{"formula": "clinoenstatite (MgSiO3)", "xc": "PET-OMat-S (machine-learned potential)", "volume [A^3/atom]": 10.8, "measured": "volume = 10.45 Å³/atom (diffraction)"}
{"formula": "TaAsO", "sg": "C2/m", "xc": "SevenNet-l3i5 (machine-learned potential)", "volume [A^3/atom]": 20.2}
{"formula": "BaSrMoWO8", "sg": "I-4", "xc": "PET-OMAD-S (machine-learned potential)", "volume [A^3/atom]": 15.4}
{"formula": "Hf2AlC MAX phase", "xc": "MACE-MPA-0 (machine-learned potential)", "volume [A^3/atom]": 16.6}
{"formula": "LaNbO4", "sg": "P-4m2", "xc": "r2SCAN+rVV10", "volume [A^3/atom]": 12.6, "measured": "LaNbO4 (C2/c): volume = 13.85 Å³/atom (diffraction)"}
{"formula": "Ge3C5", "sg": "Cm", "xc": "GFN1-xTB (tight binding)", "volume [A^3/atom]": 13.5}
{"formula": "ordered CdS0.25Se0.75", "sg": "Pm", "xc": "SevenNet-0 (machine-learned potential)", "volume [A^3/atom]": 29.0}
{"formula": "sodium bismuth telluride NaBiTe2", "sg": "P4/mmm", "xc": "GGA-PBE", "volume [A^3/atom]": 32.3}
{"formula": "ordered Sn0.25Si0.25Ge0.5", "sg": "Fmm2", "case": "under biaxial strain of +3% in the (001) plane", "xc": "PET-OMAD-S (machine-learned potential)", "volume [A^3/atom]": 27.1}
{"formula": "ordered Ta0.5Nb0.5P", "sg": "Imm2", "xc": "GGA-PBEsol", "volume [A^3/atom]": 15.5}
{"formula": "NaPt3Al", "sg": "P6/mmm", "xc": "SevenNet-0 (machine-learned potential)", "volume [A^3/atom]": 17.5}
{"formula": "tungsten titanium oxide WTi3O8", "sg": "C2/m", "case": "under biaxial strain of +1% in the (001) plane", "xc": "GGA-PBEsol", "remark": "doubtful", "volume [A^3/atom]": 10.7}
{"formula": "PbSbAsO6", "sg": "P312", "case": "+1% biaxial strain in the (0001) plane", "xc": "WC", "volume [A^3/atom]": 14.1}
{"formula": "iron nickel telluride FeNiTe2", "sg": "P-3m1", "xc": "GGA-PBEsol", "volume [A^3/atom]": 17.1}
{"formula": "CsCl-type LaZn", "xc": "DFT-LDA", "volume [A^3/atom]": 24.8, "measured": "volume = 26.37 Å³/atom (diffraction)"}
{"formula": "tetragonal SrC2", "sg": "I4/mmm", "case": "uniaxial strain ε = +1.5% along [110]", "xc": "PBEsol+D4", "volume [A^3/atom]": 18.4, "measured": "unstrained SrC2 (I4/mmm): volume = 19.09 Å³/atom (diffraction)"}
{"formula": "ordered Hf0.25Ti0.75O2", "sg": "C222", "xc": "MACE-MPA-0+D3(BJ) (machine-learned potential)", "volume [A^3/atom]": 12.2}
{"formula": "barium tin titanium oxide Ba3SnTi2O9", "sg": "Amm2", "xc": "r²SCAN", "volume [A^3/atom]": 13.4}
{"formula": "ordered W0.5Mo0.5Te2", "sg": "P-3m1", "xc": "optB86b-vdW", "volume [A^3/atom]": 25.4}
{"formula": "GaAl4P4As", "sg": "R3m", "case": "under 6 GPa pressure", "xc": "GFN1-xTB (tight binding)", "volume [A^3/atom]": 20.1}
{"formula": "barium cerium copper oxide Ba2CeCu3O7", "sg": "Pmmm", "xc": "GGA-PBEsol", "volume [A^3/atom]": 13.3}
{"formula": "LaCu2 intermetallic", "sg": "P6/mmm", "xc": "DFT-LDA", "volume [A^3/atom]": 19.2, "measured": "volume = 20.76 Å³/atom (diffraction)"}
{"formula": "GeBiSb3Te7", "sg": "P3m1", "case": "under biaxial strain of -4.5% in the (11-20) plane", "xc": "DFT-LDA", "volume [A^3/atom]": 28.8}
{"formula": "ordered CdS0.5Se0.5", "sg": "R3m", "xc": "GGA-PBEsol", "volume [A^3/atom]": 26.3}